Simulation summary

Calculations on Ca2Mg2AsS2Cl (space group Imm2, #44) with r2SCAN+D3(BJ) yield a formation enthalpy of -1.8 eV/atom. With HSE06 hybrid DFT, we obtain for TiMoGe4 (space group F222, #22) a volume per atom of 15 Å³/atom. With DFT-LDA, we obtain for Cs4MoWO4S4 (space group C2, #5) (remark: doubtful: it relaxed to a cell whose proportions differ from the given one's by over 8%) a conduction-band effective mass of 1.28 m_0. With HSE06 hybrid DFT, we obtain for GaAl3N4 (space group P-43m, #215) (biaxially strained by +1.5% in the (111) plane, cell otherwise fixed) a calculated VBM–CBM gap of 4.5 eV. When Al0.75Ga0.25N (alloy, wurtzite, P63mc) is measured, the band gap is 5.25 eV (film, 300 K, deep-UV photoluminescence). With DFT (PBEsol), we obtain for GeSi2C3 (space group Cm, #8) ((001) in-plane biaxial strain of +2%) a calculated minimum direct band gap of 1.552 eV. With PBEsol+DMFT, we obtain for Mg3Mn3Se4Te2 (space group P3m1, #156) ((0001) in-plane biaxial strain of +3%) (remark: not the ground state) a largest long-lived d-shell local moment in the paramagnetic state of 4.849 μ_B and a largest instantaneous d-electron local moment of 4.864 μ_B. With r2SCAN meta-GGA, we obtain for BaSr3SnGe3 (space group Pmm2, #25) a N(E) within ~0.2 eV of E_F of 0.300 states/eV per atom. Calculations on YScGe2 (space group Amm2) with DFT (PBEsol) yield a K_0 of 92 GPa.